gallium(III) nitride was studied in LDA, where its theoretical VBM–CBM gap equals 2.09 eV. When GaN (P63mc) is measured, the band gap is 3.36 eV (bulk). δ-titanium dihydride was studied in PW91, where its theoretical VBM–CBM gap equals 0.00 eV. In experiments on it, the band gap is 0 eV (metallic, no gap). a (10$\bar{1}$0)-oriented titanium(II) sulfide surface [P6$_3$/mmc, #194] (thickness t = 11.0 Å) was studied in LDA, where its theoretical VBM–CBM gap equals 0.00 eV. AsCa$_4$I$_2$P [C2/m, #12] was studied in LDA, where its theoretical VBM–CBM gap equals 1.61 eV. Within HSE06@PBE, ordered MoSe$_{1.25}$S$_{0.75}$ [Cm, #8] is found to have a theoretical VBM–CBM gap of 1.33 eV. Within r2SCAN+D3(BJ), a sheet of 4H-CdI2 [P63mc] (3 layers) is found to have a theoretical VBM–CBM gap of 2.76 eV. Experimentally, bulk CdI2 (P63mc) has a band gap of 3.47 eV (an indirect gap, at an unstated temperature, from the absorption edge). Within LDA, the zirconium nickel silicide ZrNiSi$_2$ [Pmn2$_1$, #31] is found to have a theoretical VBM–CBM gap of 0.00 eV. The (11$\bar{2}$0) surface of tin silicide SnSi$_2$ [P$\bar{3}$m1, #164] (H-terminated 8.3 Å slab) was studied in HSE06, where its theoretical VBM–CBM gap equals 1.86 eV. ordered MoS$_{1.5}$Se$_{0.5}$ [Pm, #6] was studied in HSE06@PBE, where its theoretical VBM–CBM gap equals 1.24 eV. Experimentally, MoS1.5Se0.5 (alloy, P63/mmc) has an optical gap of 1.79 eV (1 layer, photoluminescence). Within HSE06@PBE, a two-dimensional structure of Mo$_2$S$_5$Se$_3$W$_2$ [Cm, #8] (number of layers: 2) is found to have a theoretical VBM–CBM gap of 1.71 eV. Within revPBE, the (110) surface of TiCo$_2$Mn intermetallic [Fm$\bar{3}$m, #225] (thickness t = 6.0 Å) (remark: doubtful) is found to have a theoretical VBM–CBM gap of 0.00 eV. The (0001) surface of C40 VSi2 [P6222] (8.4 Å film) was studied in r2SCAN, where its theoretical VBM–CBM gap equals 0.00 eV. As measured, bulk VSi2 (P6222) has a band gap of 0 eV (a metal, no gap). Within HSE06@PBE, a (100)-oriented AsGa$_6$P$_3$Sb$_2$ surface [C2, #5] (thickness t = 18.4 Å) is found to have a theoretical VBM–CBM gap of 1.31 eV. ZrO2 [P42/nmc] was studied in HSE06, where its theoretical VBM–CBM gap equals 5.70 eV. In the lab, ZrO2 (P42/nmc) shows a band gap of 5.8 eV (tetragonal). Within PBE, a (100)-oriented ordered Sn$_{0.5}$Ge$_{0.5}$O$_2$ surface [Cmmm, #65] (thickness t = 9.7 Å) is found to have a theoretical VBM–CBM gap of 0.56 eV. The (010) surface of indium aluminum nitride In$_2$AlN$_3$ [Imm2, #44] (thickness t = 15.2 Å) was studied in revTPSS, where its theoretical VBM–CBM gap equals 0.58 eV. the cesium thallium lead bromide CsTl$_3$Pb$_4$Br$_{12}$ [Pm, #6] was studied in PBE0@PBE, where its theoretical VBM–CBM gap equals 4.24 eV. Within PBE, the (110) surface of LiMg2Ag [Fm-3m] (9.4 Å film) is found to have a theoretical VBM–CBM gap of 0.00 eV. Within HSE06, WMoSe3Te [C2/m] is found to have a theoretical VBM–CBM gap of 1.18 eV. Within PW91, a sheet of SiSSe [P3m1] (1 layer) is found to have a theoretical VBM–CBM gap of 0.64 eV. Within PBEsol, ordered KCl$_{0.8}$Br$_{0.2}$ [R$\bar{3}$m, #166] is found to have a theoretical VBM–CBM gap of 4.29 eV. Within r2SCAN, the barium calcium titanium oxide BaCaTi$_2$O$_6$ [P4/mmm, #123] is found to have a theoretical VBM–CBM gap of 2.21 eV. Within HSE06@PBE, a (11$\bar{2}$0)-oriented Ca$_2$S$_3$SeZn$_2$ surface [P3m1, #156] (thickness t = 6.3 Å) is found to have a theoretical VBM–CBM gap of 3.41 eV. The (110) surface of Co2PtAl [Pmmm] (8.5 Å film) was studied in PBE, where its theoretical VBM–CBM gap equals 0.00 eV. C$_2$Li$_2$MgO$_6$ [R$\bar{3}$, #148] was studied in HSE06@PBE, where its theoretical VBM–CBM gap equals 6.61 eV. Within PBE+D3, a (11$\bar{2}$0)-oriented HgSTeZn surface [P3m1, #156] (thickness t = 6.5 Å) is found to have a theoretical VBM–CBM gap of 1.78 eV. Within LDA, the (010) surface of C54 TiSi2 [Fddd] (10.3 Å film) is found to have a theoretical VBM–CBM gap of 0.00 eV. As measured, bulk TiSi2 (Fddd) has a band gap of 0 eV (a metal, no gap). a (010)-oriented ordered Ge$_{0.25}$Si$_{0.75}$ surface [Pmc2$_1$, #26] (H-terminated 6.7 Å slab) was studied in HSE06@PBE, where its theoretical VBM–CBM gap equals 1.74 eV. Within HSE06, CsRbSnBr2Cl4 [I-4m2] is found to have a theoretical VBM–CBM gap of 3.24 eV. CaSSrTe [R3m, #160] was studied in PW91, where its theoretical VBM–CBM gap equals 1.70 eV. a (001)-oriented alpha-molybdenum disilicide surface (thickness t = 3.9 Å) was studied in PBE, where its theoretical VBM–CBM gap equals 0.00 eV. A two-dimensional structure of lead tin oxide PbSnO$_2$ [P4mm, #99] (number of layers: 4) was studied in r2SCAN, where its theoretical VBM–CBM gap equals 0.00 eV.